DFT results

monoclinic La2Ti2O7, on the r2SCAN structure by r2SCAN with independent particles and HSE06's gap, at 589 nm => refraction index 2.24, n_max − n_min 0.0592
Ba3Cr2O8 in R-3m, rhombohedral, on the r2SCAN+U structure by r2SCAN+U with independent particles and r2SCAN+U's gap (remark: at long wavelengths) => refraction index 2.27, n_max − n_min 0.0774
green phase BaTm2CuO5, on the HSE06+D3 structure by DFT-HSE06 (remark: of the electrons alone, at long wavelengths) => refraction index 2.05, n_max − n_min 0.0554
Zn2Te3O8 in C2/c, monoclinic by HSEsol (remark: of the electrons alone, at long wavelengths) => refraction index 1.97, n_max − n_min 0.227
tetragonal CdP2 by BLYP (remark: of the electrons alone, at long wavelengths) => refraction index 3.18, n_max − n_min 0.0741 [measured: refractive index = 3.422 (single crystal, at 632.8 nm, in the basal plane, 293 K)]
2H-GaS by BLYP (remark: it relaxed far from the starting structure; of the electrons alone, at long wavelengths) => refraction index 1.94, n_max − n_min 0.739 [measured: refractive index = 2.715 (at 633 nm)]
Sr(NO3)2 in Pa-3, on the r2SCAN structure by r2SCAN with independent particles and r2SCAN's gap, at 589 nm => refraction index 1.76, n_max − n_min 0.000 [measured: refractive index = 1.5665 (cubic, at 589 nm)]
sylvite (KCl), on the r2SCAN+rVV10 structure by r2SCAN+rVV10 with independent particles and HSE06's gap, at 589 nm => refraction index 1.56, n_max − n_min 0.000 [measured: refractive index = 1.4904 (at 589 nm, 293 K, relative to air)]